Simulation summary

NbW3CN3 [Cm, monoclinic]; MACE-MPA-0 (machine-learned potential); lowest optical phonon at the zone centre (negative if imaginary): 118.6 cm⁻¹
NaCdSb [Pnma, orthorhombic]; DFT (PBEsol); lowest optical phonon at the zone centre (negative if imaginary): 33.79 cm⁻¹
ReRu2Si [Fm-3m, cubic]; PET-OMat-S (machine-learned potential); lowest optical phonon at the zone centre (negative if imaginary): -87.75 cm⁻¹
Ba2HfZrO6 [Fm-3m, cubic], in the unit cell of Ba2ZrTiO6; DFT (PBEsol); lowest optical phonon at the zone centre (negative if imaginary): -78.22 cm⁻¹
NiAs-type TiSe [P63/mmc]; PET-OMat-S (machine-learned potential); lowest optical phonon at the zone centre (negative if imaginary): 165.4 cm⁻¹
CuBiO3 [R-3c, rhombohedral]; DFT (PBE); lowest optical phonon at the zone centre (negative if imaginary): 54.17 cm⁻¹
GaTe, 2D sheet, uniaxially strained in-plane by +3%, normal to a shortest lattice vector; DFT (PBEsol); lowest optical phonon at the zone centre (negative if imaginary): 42.41 cm⁻¹
hcp Al [P63/mmc], -0.5% biaxial strain in the (0001) plane; PET-OMat-S (machine-learned potential); lowest optical phonon at the zone centre (negative if imaginary): 119.2 cm⁻¹
CdHg3SeTe3 [Pmm2, orthorhombic]; Stillinger-Weber (force field); lowest optical phonon at the zone centre (negative if imaginary): 41.27 cm⁻¹
SrSi2 [P4_132, cubic]; PET-OMat-S (machine-learned potential); lowest optical phonon at the zone centre (negative if imaginary): 80.19 cm⁻¹
TaNb3W4Mo4 [Cm, monoclinic]; SevenNet-0 (machine-learned potential); lowest optical phonon at the zone centre (negative if imaginary): 66.39 cm⁻¹
Hg2BeSTe2 [Imm2]; SevenNet-0 (machine-learned potential) (remark: doubtful: it relaxed to a cell whose proportions differ from the given one's by over 8%); lowest optical phonon at the zone centre (negative if imaginary): 16.56 cm⁻¹
NaCl-type HfC, (001) biaxial strain, ε = +2%; DFT (PBEsol); lowest optical phonon at the zone centre (negative if imaginary): 391.6 cm⁻¹
CdAg2Sn [Fm-3m, cubic]; DFT (PBEsol); lowest optical phonon at the zone centre (negative if imaginary): 73.27 cm⁻¹
KBiGe2P4 [I-4, tetragonal]; PET-OMat-S (machine-learned potential); lowest optical phonon at the zone centre (negative if imaginary): -39.84 cm⁻¹
MoSeTe, sheet, +1.5% uniaxial strain in its plane, at right angles to a shortest lattice vector, other dimensions held; DFT (PBE); lowest optical phonon at the zone centre (negative if imaginary): 132.2 cm⁻¹
ZrCo3B2 [P6/mmm, hexagonal], +2% [11-20] uniaxial strain, lateral dimensions fixed; PET-OMAD-S (machine-learned potential); lowest optical phonon at the zone centre (negative if imaginary): 140.4 cm⁻¹
InTe [Fm-3m], -1% uniaxial strain along [001]; DFT (PBE); lowest optical phonon at the zone centre (negative if imaginary): 74.32 cm⁻¹
YScInN3 [I4mm, tetragonal], (100) biaxial strain, ε = -2%; DFT (PBEsol); lowest optical phonon at the zone centre (negative if imaginary): 86.22 cm⁻¹
alpha-cristobalite SiO2, +1% [110] uniaxial strain; DFT (PBE); lowest optical phonon at the zone centre (negative if imaginary): 16.93 cm⁻¹; mean electronic relative permittivity: 2.208; long-wavelength refractive index (mean over directions): 1.486; vs observed: unstrained SiO2 (P43212): electronic permittivity = 2.211 (in the basal plane); unstrained SiO2 (low-cristobalite, P41212): refractive index = 1.487 (at 589 nm, 298 K, synthetic, mean index, white light, immersion)
NbO2 [P4_2/mnm, tetragonal], in the unit cell of VO2; DFT (PBE); lowest optical phonon at the zone centre (negative if imaginary): -221.3 cm⁻¹
ordered TaAs1.5P0.5 [Cm, monoclinic], +2% [001] uniaxial strain; PET-OMat-S (machine-learned potential); lowest optical phonon at the zone centre (negative if imaginary): 118.8 cm⁻¹
SiSe2 [P3121], +0.5% biaxial strain in the (0001) plane; PET-OMat-S+D3(BJ) (machine-learned potential); lowest optical phonon at the zone centre (negative if imaginary): 41.09 cm⁻¹
Na4H3F [P4/mmm, tetragonal], applied [110]–[001] shear of +0.75%; BLYP+D3(BJ); lowest optical phonon at the zone centre (negative if imaginary): 115.6 cm⁻¹